DFT results

Compound, Symmetry, System, Functional, Calculated bandgap [eV], experimental value
HfSe6SnTa, Cm, at 4.5 GPa, DFT (LDA), 0.00, -
B3Fe2Ni, R32, -, HISS, 0.00, -
Al3Ni4, I4/mmm, on the lattice of Ti3Ni4, DFT-PBEsol, 0.00, -
Pd12AuSn3, P4/mmm, -, DFT-HSE06, 0.00, -
AgCuHgSe4Sn, Aem2, -, HSEsol, 0.00, -
AlCr4Mn, F-43m, on the lattice of WCr4Al, DFT-r2SCAN, 0.00, -
Ba2Na2O2S4U, P-1, +3% biaxial strain in the (001) plane, DFT-PBEsol, 1.37, -
InNiZn2, P63/mmc, -, DFT-PBEsol, 0.00, -
GaNiPdSc, F-43m, -, DFT-HSE06, 0.00, -
HfS8Ta2V, P2/m, -, vdW-DF2, 0.00, -
Ge4Si5C3, Pm, at 12 GPa, DFT-HSE06, 0.00, -
LaGaAsBi, C2221, at 1.5 GPa, DFT-r2SCAN, 0.00, -
Ti, P6/mmm, +2.4% shear strain between [11-20] and [1-100], DFT (LDA), 0.00, "unstrained Ti (P63/mmc): band gap = 0 eV (a metal, no gap)"
ordered Ga0.875Al0.125Te0.125Se0.875, P3m1, -, DFT-r2SCAN, 1.09, -
C8Si5W3, P3m1, -, rSCAN, 0.00, -
sodium selenide, Pn-3m, on the lattice of Ag2Se, AM05, 1.74, -